First-principles data

## VPtGeSi (Pm, No. 6), +1.5% biaxial strain in the (001) plane
rev-vdW-DF2 results
calculated bandgap energy: 0.0 eV

## HfNb2TiC4 (C2/m), -1.2% biaxial strain in the (001) plane
PBEsol results
calculated bandgap energy: 0.0 eV

## ZnNa2S2 (P21/c, No. 14)
PBE results
calculated bandgap energy: 2.3 eV

## SnBiSbTe4, sheet, +1.5% biaxial strain in its plane
PBE0@PBE results
calculated bandgap energy: 1.4 eV

## rutile SnO2 (P42/mnm)
HSE06@PBE results
calculated bandgap energy: 2.7 eV
experiment: band gap 3.6 eV (tetragonal)

## PbNaLi2 (Fm-3m, No. 225)
PBE+SOC results
calculated bandgap energy: 0.0 eV

## HfGe2TiO8 (C2/m), -2% biaxial strain in the (010) plane
GW (G₀W₀@PBE) results
calculated bandgap energy: 3.2 eV

## BaMg2Bi2 (P-3m1)
GW (G₀W₀@PBE) results
calculated bandgap energy: 1.1 eV

## WSTe (P-3m1, No. 164)
PBE+D3(BJ) results
calculated bandgap energy: 0.2 eV

## ZnMg3O4 (Pm-3m, No. 221)
HSE06@PBE results
calculated bandgap energy: 4.2 eV

## Li4AlTaO6 (Amm2), +3% biaxial strain in the (100) plane
PBE0@PBE results
calculated bandgap energy: 5.9 eV

## Mg3Au (P63/mmc, No. 194), on the lattice of AuHg3
r2SCAN+D4 results
calculated bandgap energy: 0.0 eV

## SnHfSi2O8 (P3m1), on the lattice of SnGeSi2O8
PBE0@PBE results
calculated bandgap energy: 6.0 eV

## GaIn3Se2S2 (P3m1, No. 156), -3% biaxial strain in the (0001) plane
PBE+D3 results
calculated bandgap energy: 1.1 eV

## LaLuO3 (P21/m)
PBE results
calculated bandgap energy: 4.0 eV
experiment: LaLuO3 (perovskite, Pnma): optical gap 5.6 eV

## Al3PBiSb (P3m1)
PBEsol0 results
calculated bandgap energy: 0.8 eV

## Ba5Cl2Br8 (P4/n, No. 85)
PBEsol results
calculated bandgap energy: 4.3 eV

## 2H-zinc monosulfide, +2% biaxial strain in the (0001) plane, other dimensions held
PBE0@PBE results
calculated bandgap energy: 3.9 eV
experiment: unstrained ZnS (2H, P63mc): band gap 3.91 eV (2 K, gap at Gamma)

## potassium iodide (KI) (Fm-3m, No. 225)
GW (G₀W₀@PBE) results
calculated bandgap energy: 6.2 eV
experiment: band gap 6.2 eV (B1 (NaCl-type))

## Bi2MnSr (I-4m2, No. 119), +2.25% uniaxial strain along [110], other dimensions held
r2SCAN results
calculated bandgap energy: 0.0 eV

## Co3Ge2 (P-6m2, No. 187), +0.75% uniaxial strain along [0001]
optB88-vdW results
calculated bandgap energy: 0.0 eV

## InGaSeTe, sheet
HSE06 results
calculated bandgap energy: 2.6 eV

## aluminium nitride (AlN), -1.5% biaxial strain in the (11-20) plane
PBEsol0 results
calculated bandgap energy: 6.2 eV
experiment: unstrained AlN (P63mc): band gap 6.28 eV

## MoWO6 (P21, No. 4), -1.5% uniaxial strain along [010]
HSE06@PBE results
calculated bandgap energy: 3.1 eV

## Sn3Ge4Si3 (Cm, No. 8)
optB88-vdW results
calculated bandgap energy: 0.0 eV

## chalcopyrite zinc tin diarsenide
PBE+D3 results
calculated bandgap energy: 0.0 eV
experiment: band gap 0.73 eV (chalcopyrite, at Γ)

## TiHfI8 (P2, No. 3)
HSE06 results
calculated bandgap energy: 1.8 eV

## PtPdRb4C4 (C2/m, No. 12), +1.5% shear strain between [010] and [100]
HSE06@PBE results
calculated bandgap energy: 2.2 eV

## Cs2TeSe2 (Cmc21, No. 36), +1.6% uniaxial strain along [010], other dimensions held
r2SCAN0 results
calculated bandgap energy: 2.4 eV

## Cd3ZnO4 (P-43m, No. 215), +1% biaxial strain in the (111) plane, other dimensions held
PBE results
calculated bandgap energy: 0.0 eV
experiment: unstrained Cd3ZnO4 (alloy, Fm-3m): optical gap 2.8 eV

## NbLi6AsO8 (P2, No. 3)
PBEsol results
calculated bandgap energy: 3.2 eV

## Pb5Se2Te3 (C2/m, No. 12), +1% biaxial strain in the (001) plane, other dimensions held
PBEsol results
calculated bandgap energy: 0.4 eV